According to r2SCAN, ThCoC2 [Amm2] has a volume of 13.1 Å³ per atom. At the r2SCAN level, TlV3O8 [P21/m, No. 11] shows a volume of 13.7 Å³ per atom. As measured, it has a volume of 13.55 Å³/atom (diffraction).